Simulation summary

optB86b-vdW run on ClO₆RhSr (No. 149) finished: calculated band gap = 1.61 eV
optPBE-vdW run on Nb3Co2Rh (Cm) finished: calculated band gap = 0.00 eV
HSE06 run on MnTe (No. 129), same cell size and shape as CoTe finished: calculated band gap = 0.00 eV; vs measured: unstrained MnTe (P63/mmc): band gap = 1.27 eV
GW (G₀W₀@PBEsol) run on Ba₂O₆SbTa (No. 148), under 6 GPa finished: calculated band gap = 2.35 eV
rev-vdW-DF2 run on GePb₃Sc₂ (No. 6) finished: calculated band gap = 0.00 eV
evGW@r²SCAN run on C₁₀H₁₂N₂ (No. 9) finished: calculated band gap = 5.71 eV
r2SCAN run on GaTi₃ (No. 63), same cell size and shape as Ti₃Pb finished: calculated band gap = 0.00 eV
rVV10 run on C₆H₁₄N₄O₄S₂ (No. 2), under 0.5 GPa finished: calculated band gap = 2.21 eV